DFT results

* Mn2Fe3W(PO4)6 (R3, rhombohedral): r2SCAN+U bulk modulus B_0 139 GPa
* Y6In2O (Fm-3m, cubic): GGA-PBEsol ΔE_f -1.0 eV atom⁻¹
* VGe (P213, cubic), (210)-oriented surface: r²SCAN E_surf 1.8 J/m²
* GaAlAsP (R3m), (11-20) surface: r²SCAN E_surf 0.8 J/m²
* SrAu2SnS4 (I222, orthorhombic): HSE calculated minimum direct band gap 2.65 eV, calculated SOC-corrected band gap 2.05 eV, density 5.66 g/cm^3, formation energy ΔE_cp relative to the most competing phases 39 meV atom⁻¹
* CsCuZrSe3 (Cmcm, orthorhombic): r2SCAN+rVV10 volume 26 Å³ per atom; vs experiment: volume = 26.32 Å³/atom (153 K, diffraction)
* InAlN2 (P3m1, trigonal), (10-10)-oriented surface: r2SCAN+rVV10 (remark: from the mean of two faces 2.1 eV apart) VBM depth below vacuum (semi-local functional) 5.26 eV, semilocal EA 3.91 eV
* AgC2N3 (P3121), (11-21) surface: r2SCAN+rVV10 E_surf 0.3 J/m²
* Gd2O2(CO3) (Cmcm): HSE calculated energy gap 5.8 eV
* Mo5C2 (C2/c, monoclinic): r²SCAN G 126 GPa, modulus of elasticity 332 GPa
* tetragonal palladium sulfide, interstitial Au (Au_i): a hydrogen-like model (on r2SCAN's band mass) (remark: a hydrogen-like estimate) donor depth below E_c 0.02 eV
* La4Al2O9 (P21/c): HSE calculated minimum direct band gap 5.77 eV, calculated SOC-corrected band gap 5.74 eV, density 5.30 g/cm^3, formation energy ΔE_cp relative to the most competing phases -7 meV atom⁻¹
* hexagonal GST (P-3m1, trigonal): HSE06+D3 net spin moment 0.0 μB/atom
* MoNi4 (I4/m), (110) surface, no spin: r²SCAN E_surf 2.8 J/m²
* SrBePF (P4/nmm, tetragonal): G0W0@r2SCAN (with r2SCAN's spin-orbit coupling added) calculated lowest direct G₀W₀ quasiparticle gap including SOC 2.57 eV, smallest vertical gap minus band gap by single-shot GW including spin-orbit effects 0.00 eV
* TmCuAl (P-62m, hexagonal): r²SCAN density 7.90 g/cm^3, formation energy ΔE_cp relative to the most competing phases -66 meV atom⁻¹, electronic DOS g(E_F) 0.56 per eV per atom
* Tl2BeCl4 (Pnma, orthorhombic): HSE calculated energy gap 5.0 eV
* Nd2SnTe (I41/amd): r²SCAN volume 33 Å³ per atom
* Ga3AlO6 (P-1, triclinic): r2SCAN+rVV10 bulk modulus B_0 191 GPa
* VSi23O48 (C2, monoclinic): r²SCAN (remark: the magnetic order is undecided) largest local moment 0.73 μB, magnetic polarization J 0.01 T, FM stabilisation energy against the most favourable competing order 0.0 meV per magnetic atom
* RuRh2 (I4/mmm, tetragonal), (102)-oriented surface: r²SCAN vacuum work function 4.9 eV
* Cs3Ca2Cl7 (I4/mmm, tetragonal): DD-r2SCANH with spin-orbit coupling lowest direct band-to-band transition energy minus band gap in DD-r2SCANH 0.10 eV
* inverse spinel nickel aluminate (Imma, orthorhombic), (001)-oriented surface: HSE06, as a correction to r2SCAN+U+rVV10 (remark: about 3.0 eV less on a face of like energy) HSE06-calculated ionization energy (IE) 9.50 eV, hybrid-functional (HSE06) electron affinity at the most stable facet 4.41 eV
* Tc2Fe3Al4 (P-3m1, trigonal), (11-20)-oriented surface: r²SCAN E_surf 2.0 J/m²
* double perovskite Sr2MgUO6: r²SCAN density 6.42 g/cm^3, formation energy ΔE_cp relative to the most competing phases 9 meV atom⁻¹, cohesion energy 6.09 eV atom⁻¹
* Mg2Sn2AsP3 (C2, monoclinic): r2SCAN+rVV10 (remark: no self-trapped carrier was found) self-trapped hole (STH) binding energy 0.00 eV
* Gd4Ni3C5 (C2/m, monoclinic), (111)-oriented surface: r²SCAN E_surf 1.3 J/m²
* Cu3In2GaSe6 (C2): HSE ΔE_f -0.6 eV atom⁻¹
* MgZnS2 (Pna21, orthorhombic): r2SCAN+rVV10 density 3.06 g/cm^3, formation energy ΔE_cp relative to the most competing phases 37 meV atom⁻¹, cohesion energy 3.70 eV atom⁻¹
* ZrRuSi (P-62m): r2SCAN, harmonic softest optical mode frequency at the Γ point (r2SCAN, negative for an unstable mode) 104 cm-1, highest zone-centre mode frequency from r²SCAN, neglecting LO–TO splitting 385 cm-1, ω_min at cell-doubling q-points (r2SCAN, negative if imaginary) -78 cm-1, max. imag. phonon freq. (r2SCAN, listed as negative, 0 if none) -78 cm-1, max. phonon freq. (r2SCAN) 404 cm-1
* L21 Fe2TiSi: r²SCAN density 6.93 g/cm^3, formation energy ΔE_cp relative to the most competing phases -37 meV atom⁻¹, cohesion energy 5.20 eV atom⁻¹
* Sr2AlNbO6 (strontium aluminum niobate) (Fm-3m, cubic): r2SCAN+rVV10 ΔE_f -3.4 eV atom⁻¹